Computed values

AlCMn3 (space group Pm-3m, No. 221), at a pressure of 2.5 GPa / DFT-PBE / cell parameter a: 3.788 Å / crystallographic density Dx: 6.226 g cm⁻³ / mean distance to the closest neighbouring atom: 2.051 Å / d_min(Al–first shell): 2.679 Å / longest Al bond length in the first coordination shell: 2.679 Å / volume change: -1.170 % [expt.: AlCMn3 (Pm-3m) at ambient pressure: a = 3.869 Å (powder, X-ray diffraction)]
AlNO4 (space group P63mc) / DFT-PBEsol (remark: doubtful) / direction-averaged hole mass mh (harmonic mean): 1.683 m0
A-La2O3, biaxial ε∥ = -0.75%, (10-10) plane / DFT-PBEsol / mean atomic volume: 15.8 Å3/atom [expt.: unstrained La2O3 (Ia-3): volume = 18.62 Å³/atom (diffraction)]
GeNiPdSi (space group Pmn21, No. 31) / revPBE / density of states within about 0.2 eV of the Fermi energy: 0.334 states/eV per atom
AlGaP2 (space group R3m, No. 160), in the GaAlAs2 lattice / DFT-PBEsol (remark: without LO-TO splitting) / highest optical phonon frequency at Γ: 376 cm-1
BaO6SrZr2 (space group P4/mmm, No. 123), +2.25% shear, axes [001] and [100] / DFT-PBEsol (remark: doubtful) / direction-averaged hole mass mh (harmonic mean): 1.207 m0
Cd5S4Se (space group Cm) / HSE06@PBE / computed smallest valence-to-conduction band gap at the same k-point: 1.796 eV
Fe5Si3 (space group P63/mcm, No. 193) / DFT (LDA) / magnetic moment: 0.86 Bohr magnetons per atom [expt.: saturation moment per atom = 0.606 μB (D8_8 (Mn5Si3 type), 0 K)]